| Compound | Space group | Method | Volume [Å³/atom] | experiment |
|---|---|---|---|---|
| PdSn | Pnma | DFT-PBEsol | 19.0 | volume 18.74 Å³/atom (diffraction) |